Calculations on In₅BAs₆ (Pm, #6) with r²SCAN yield a lattice parameter along the a axis of 7.246 Å, a lattice parameter b of 4.169 Å, a length of lattice vector c of 10.23 Å, a calculated density of 5.558 g/cm^3, an average nearest-neighbor distance of 2.453 Å and an angle between the a and c axes of the conventional cell of 90.56 deg.
Calculations on uranium arsenide (UAs) (Fm-3m, #225) with r²SCAN yield a density of states within about 0.2 eV of the Fermi energy of 1.932 states/eV per atom, an average electron speed at the Fermi level of 1.504 10⁵ m/s, a spin polarization near the Fermi level of 77.84 % and a maximum site-projected spin moment of 2.330 μ_B. In experiments on it, the ordered moment is 1.92 μB (NaCl type, for U, type I phase, just above the 63 K moment-jump transition, neutron diffraction).
With r²SCAN, we obtain for a (10-10)-oriented slab of SrLa₂Cu₆ (about 13 Å thick ({11-20} on the underlying hexagonal axes)) a density of states within about 0.2 eV of the Fermi energy of 0.722 states/eV per atom.
Calculations on the (010) surface of TiSnSb (Fddd) (12.1 Å film) with HSE06 yield a density of states within about 0.2 eV of the Fermi energy of 0.439 states/eV per atom.
Calculations on the Si_Al defect in L21 Co₂FeAl (1 in 8) with HSEsol yield a total spin magnetic moment of the cell of 41 μ_B and a maximum site-projected spin moment of 3.182 μ_B.
With r²SCAN, we obtain for Rb₂NaMgF₆ (I4/mmm, #139) a density of states within about 0.4 eV of the Fermi energy of 1.417 states/eV per atom.
With PBEsol, we obtain for a (001)-oriented slab of AuBiTe (about 10 Å thick (on the ordered crystal's own axes)) a lattice parameter along the a axis of 6.879 Å, a lattice parameter b of 6.879 Å, an average nearest-neighbor distance of 2.801 Å and a vertical height h between the lowest and highest atoms of 8.886 Å.
With HSE06, we obtain for IrNi6Ag (P4/mmm) a density of states within about 0.4 eV of the Fermi energy of 0.356 states/eV per atom, a spin polarization near the Fermi level of -43.70 % and a maximum site-projected spin moment of 1.026 μ_B.
With r²SCAN, we obtain for the V_Sn⁰ defect (site 1 of 2) in Nb₁₂PtSn₃ (Pmmm, #47) (32-atom cell) a density of states within about 0.4 eV of the Fermi energy of 1.058 states/eV per atom.
Calculations on ScHfMo₄ (F-43m, #216) with PBEsol yield a density of states within about 0.4 eV of the Fermi energy of 0.805 states/eV per atom.
Calculations on the Ga_Cu defect (site 1 of 2) in kesterite-type copper zinc tin sulfide (1 in 10) with LDA (remark: doubtful: it includes the strain energy of another functional's geometry) yield a ΔE_sub of 0.7 eV.
Calculations on the Bi_Ca⁰ defect (9-fold site) in Ca₅Si₂Bi (Fmmm, #69) (32-atom cell, from the pure elements) with LDA (remark: doubtful: it includes the strain energy of another functional's geometry) yield a formation energy of 1.1 eV.
Calculations on the As_Si defect (site 1 of 8) in SnSi₈C (P1, #1) (1 in 32) with r²SCAN yield a lattice parameter along the a axis of 3.771 Å, a lattice parameter b of 5.322 Å, a length of lattice vector c of 10.06 Å, an average distance from the dopant site to its 4 nearest neighbors of 2.505 Å and a volume change per atom of 0.269 %.
Calculations on LiSr₃Be₃B₃O₉F₄ (R3m, #160) with r²SCAN yield a lattice parameter along the a axis of 10.47 Å and a length of lattice vector c of 8.307 Å. In the lab, LiSr3Be3B3O9F4 (R3m) shows a = 10.306, c = 8.346 Å (153 K, diffraction).
With r²SCAN, we obtain for BaPd3Ga4 (P4/mmm) a lattice parameter along the a axis of 4.391 Å and a length of lattice vector c of 8.290 Å.
With PBEsol, we obtain for the (0001) surface plane of lithium arsenide (Li₃As) (P6₃/mmc, #194) (3.9 Å film) a calculated minimum direct band gap of 1.028 eV.
With r2SCAN+rVV10, we obtain for La₂Ir₃NiP₄ (P-4m2, #115) a density of states within about 0.4 eV of the Fermi energy of 0.526 states/eV per atom.
With r²SCAN, we obtain for 3R-copper(I) aluminate a lattice parameter along the a axis of 11.38 Å and a length of lattice vector c of 16.94 Å. As measured, it has a = 2.86, c = 16.95 Å (delafossite).
With rev-vdW-DF2, we obtain for a (110) film of TiPd2Sn (about 9 Å thick) a vacuum work function of 4.6 eV.
Calculations on the Mo_Ti defect in L12 TiIr₃ (Pm-3m, #221) (1 in 8) with TM (remark: doubtful: it includes the strain energy of another functional's geometry) yield a ΔE_sub of 1.2 eV.
With r2SCAN+D3(BJ), we obtain for As₂S₂O (C2, #5) (remark: doubtful: it relaxed to a cell whose proportions differ from the given one's by over 8%) a hole effective mass (harmonic mean over directions) of 1.079 m0.
With PBEsol, we obtain for barium gallate (BaGa₂O₄) (P6₃22, #182) a formation energy per atom of -2.2 eV per atom.
Calculations on the (100) surface of Nb6VPd (I4/mmm) (9.1 Å film) with HSE06 yield a density of states within about 0.2 eV of the Fermi energy of 0.739 states/eV per atom.
With r²SCAN, we obtain for the La_Nb defect in AlB2-type niobium diboride (1 in 8) (remark: doubtful) a ΔE_sub of 3.4 eV.